DFT results

PET-OMAD-S (machine-learned potential) gives ordered W0.5Mo0.5N (Pmm2) (+2% biaxial strain parallel to (001)) a cell volume per atom of 10.2 Å3/atom. PBEsol predicts that C3Ge3HfSi5 (P3m1) has a cell volume per atom of 14.8 Å3/atom. r2SCAN predicts that wurtzite CdS has a cell volume per atom of 25.5 Å3/atom. Experiment gives it a volume of 25.12 Å³/atom (diffraction). PBEsol gives C2SiZr (P63mc) a cell volume per atom of 13.2 Å3/atom. r2SCAN predicts that Al3BN6Y2 (Cm) has a cell volume per atom of 12.0 Å3/atom. PET-MAD-S 1.6 (machine-learned potential) predicts that rock-salt CTa has a cell volume per atom of 11.1 Å3/atom. Experiment gives it a volume of 11.04 Å³/atom (diffraction). PBE+U predicts that O6Pb2SnTi (P4/mmm) has a cell volume per atom of 13.4 Å3/atom. MACE-MPA-0+D3(BJ) (machine-learned potential) predicts that AgCs3O (P63/mmc) has a cell volume per atom of 37.8 Å3/atom. SevenNet-l3i5 (machine-learned potential) gives ZrPt3Si4 (Pm) (-1.5% biaxial strain in the (001) plane) a cell volume per atom of 16.2 Å3/atom. MACE-MPA-0 (machine-learned potential) gives As2CaCd2 (P-3m1) (+3% biaxial strain parallel to (0001)) a cell volume per atom of 25.9 Å3/atom. Measurements on unstrained As2CaCd2 (P-3m1) find a volume of 23.99 Å³/atom (diffraction). PET-OMat-S (machine-learned potential) gives Ge8S3Se5 (C2/m) (at 1 GPa) a cell volume per atom of 21.4 Å3/atom. r2SCAN gives Al2NiTi (Fm-3m) (remark: doubtful) a cell volume per atom of 13.9 Å3/atom.